Computed values

trigonal CuPt2 (P-3m1, no. 164) / r2SCAN meta-GGA / mean atomic volume 14.2 Å³ per atom
tetragonal Nb5Ge3 / r2SCAN meta-GGA / mean atomic volume 16.7 Å³ per atom
monoclinic Bi2Ba2O5 (P2_1/c, no. 14) / r2SCAN meta-GGA / mean atomic volume 18.9 Å³ per atom
orthorhombic Hf3N4 (Pnma, no. 62) / r²SCAN+rVV10 / mean atomic volume 11.4 Å³ per atom [experimental value: Hf3N4 (I-43d): volume = 10.75 Å³/atom (diffraction)]